Simulation summary

LaCoNiP2 (space group I-4m2), +2% biaxial strain in the (001) plane by HSE06 → calculated band gap 0.00 eV
ZrHf3C4 (space group Cmmm), on the lattice of ZrTa3C4 by r²SCAN → e-ph coupling constant 0.155, average distance an electron travels between collisions at 300 K 32.36 nm
alpha-diplatinum silicide by r2SCAN+SOC → volume per atom 15.4 Å^3/atom [expt.: volume = 15.49 Å³/atom (diffraction)]
ordered Cd₀.₂₅Zn₀.₇₅Te (space group P-4m2), -1.6% (001) biaxial strain by PBEsol+U → calculated band gap 1.20 eV
ZnGeTeO₆ (space group P312) by r2SCAN+D3(BJ) (remark: doubtful: it includes the strain energy of another functional's geometry) → formation enthalpy -1.52 eV atom⁻¹
CdAuCsSe₂ (space group Cmme), +0.75% (001) biaxial strain by PET-OMAD-S (machine-learned potential) → volume per atom 30.0 Å^3/atom
ZnCuAuRh (space group Pmmm) by SevenNet-l3i5 (machine-learned potential) (remark: without LO-TO splitting) → highest optical phonon frequency at Γ 188 1/cm
Ga₂Ni₂Si (space group C2/m) by r²SCAN → volume per atom 13.0 Å^3/atom
BCl (space group P4₂/nmc) by r2SCAN+D3(BJ) (remark: without LO-TO splitting) → highest optical phonon frequency at Γ 1374 1/cm [expt.: highest zone-centre phonon = 1302 cm⁻¹ (Raman and infrared spectroscopy)]
Be₄RbAs₃ (space group P4/mmm) by PBEsol → frequency of the lowest Γ-point optical mode (negative values denote imaginary frequencies) 64.98 1/cm
cesium hydride (CsH) (space group P6₃/mmc) by r²SCAN → volume per atom 31.5 Å^3/atom [expt.: CsH (Fm-3m): volume = 32.40 Å³/atom (diffraction)]
Sn₆S₃TeSe₂ (space group Cm) by r²SCAN (remark: doubtful: the reference from which the result counts may be unsound) → Sn₂STe–Sn₂SSe mixing energy (Cm endmembers as reference) 3.978 meV/atom
Pd2CuSn4 (space group R-3m), +1.6% biaxial strain in the (10-10) plane, other dimensions held by r²SCAN → density of states N(E) averaged over approximately EF ± 0.2 eV 0.368 states/eV per atom, elastic strain energy 6.525 meV/atom, mean in-plane stress (negative in compression) 3.011 GPa
Ag3NbSeTe3 (space group R3m), on the lattice of K3NbSeTe3 by PBEsol → frequency of the lowest Γ-point optical mode (negative values denote imaginary frequencies) 19.07 1/cm
Ca₂SbBr (space group P4/mmm) by revM11 → calculated band gap 4.81 eV
CdMg₂CaO₄ (space group Cmmm), +3% (001) biaxial strain, out-of-plane dimension fixed by PET-OMat-S (machine-learned potential) → elastic strain energy 18.91 meV/atom, mean in-plane stress (negative in compression) 7.880 GPa
GaMnNb (space group I4mm) by PBEsol → volume per atom 14.0 Å^3/atom
Ga₂Al₂AsBi₃ (space group P3m1) by PBEsol → B0 46 GPa
half-Heusler RhScTe by vdW-DF3-opt1 → formation enthalpy -1.09 eV atom⁻¹
Al₂LiHf₃ (space group P4/mmm) by LDA → density of states N(E) averaged over approximately EF ± 0.2 eV 0.732 states/eV per atom
BaSrTe2 (space group R3m) by r²SCAN → volume per atom 40.9 Å^3/atom
VRu2Zn (space group P4/mmm), at 8 GPa by r²SCAN (remark: without LO-TO splitting) → highest optical phonon frequency at Γ 285 1/cm
Hg2Cd3S4Se (space group R3m) by r²SCAN (remark: doubtful: the gap is so narrow that the bands may be inverted) → electron band mass 0.06 m₀
VGeW (space group I4mm) by HSE06 → density of states N(E) averaged over approximately EF ± 0.2 eV 0.711 states/eV per atom, mean magnitude of the group velocity on the Fermi surface 4.809 10⁵ m/s